Calculations on GeSn6C (R3m, #160) (pressure: 2 GPa) with GGA-PBEsol yield a cell volume per atom of 27.8 A^3/atom.
With r²SCAN, we obtain for Fe3GeO4 (I-42m, #121) (remark: not the ground state) a cell volume per atom of 12.8 A^3/atom.
With r²SCAN, we obtain for ordered TiTa0.5Nb0.5Co6 (P4/mmm, #123) (under uniaxial strain of +1.6% in the [100] direction) a cell volume per atom of 11.5 A^3/atom.
With GGA-PBEsol, we obtain for Ag5SbO4S (P4/nmm, #129) a cell volume per atom of 16.3 A^3/atom.
Calculations on pyrite-type lead dioxide (Pa-3, #205) (under uniaxial strain of +3% in the [001] direction) with LDA yield a cell volume per atom of 13.1 A^3/atom. As measured, unstrained PbO2 (P42/mnm) has a volume of 13.88 Å³/atom (diffraction).
With MACE-MPA-0 (machine-learned potential), we obtain for A15 Mo3Ge a cell volume per atom of 15.3 A^3/atom.
Calculations on Ti3Sn (Pm-3m, #221) (under biaxial strain of -2.4% in the (110) plane) with r2SCAN+SOC yield a cell volume per atom of 17.3 A^3/atom.
Calculations on CoAg2Cu2 (I4/mmm, #139) (under biaxial strain of -1% in the (001) plane) with r²SCAN yield a cell volume per atom of 13.8 A^3/atom.
With GGA-PBEsol, we obtain for Ga7As6Sb (R3m, #160) a cell volume per atom of 23.5 A^3/atom.
With r2SCAN+rVV10, we obtain for WTiMo2Te8 (Imm2, #44) a cell volume per atom of 26.1 A^3/atom.
With GGA-PBEsol, we obtain for PdNiPtSi2 (Pmc21, #26) (under biaxial strain of -1.2% in the (100) plane) a cell volume per atom of 13.0 A^3/atom.
Calculations on Sr2Mg3GaSn4 (P-4m2, #115) with GGA-PBEsol yield a cell volume per atom of 27.0 A^3/atom.
Calculations on NbAlN (P4/nmm, #129) with MACE-MPA-0 (machine-learned potential) yield a cell volume per atom of 12.3 A^3/atom.
With rVV10, we obtain for C8H16N2O8S2 (P-1, #2) a cell volume per atom of 9.0 A^3/atom. Experiment gives it a volume of 9.32 Å³/atom (295 K, diffraction).
Calculations on SiP2O7 (P63/m) with GGA-PBEsol yield a cell volume per atom of 11.7 A^3/atom. In the lab, SiP2O7 (P21/c) shows a volume of 10.88 Å³/atom (diffraction).
With HSEsol, we obtain for Y4FeZn3 (P4/mmm) (remark: doubtful: the cell isn't fully relaxed) a cell volume per atom of 22.3 A^3/atom.
With r²SCAN, we obtain for Sr5N2Se2 (C2/m, #12) (pressure: 6 GPa) a cell volume per atom of 23.8 A^3/atom.
With GGA-PBEsol, we obtain for GaHfZr2N4 (P2/m, #10) a cell volume per atom of 11.2 A^3/atom.
With PET-MAD-S 1.6 (machine-learned potential), we obtain for HgZn3STe3 (R3m) (+1.5% biaxial strain in the (0001) plane) a cell volume per atom of 28.4 A^3/atom.
With SevenNet-0 (machine-learned potential), we obtain for Mo5Ru (P4/mmm, #123) a cell volume per atom of 15.6 A^3/atom.
With r²SCAN, we obtain for omega-phase titanium a cell volume per atom of 17.0 A^3/atom. Experimentally, Ti (P63/mmc) has a volume of 17.66 Å³/atom (diffraction).
With GGA-PBEsol, we obtain for Ir3PbB (R-3m) a cell volume per atom of 14.6 A^3/atom.
With GGA-PBEsol, we obtain for FeCo2Ga3 (P4/mmm, #123) (under biaxial strain of +3% in the (001) plane) a cell volume per atom of 11.8 A^3/atom.
With rVV10, we obtain for pentacene (P-1, #2) (pressure: 1 GPa) (remark: doubtful: the cell isn't fully relaxed) a cell volume per atom of 8.6 A^3/atom. Experimentally, C22H14 (P-1) at ambient pressure has a volume of 9.68 Å³/atom (293 K, diffraction).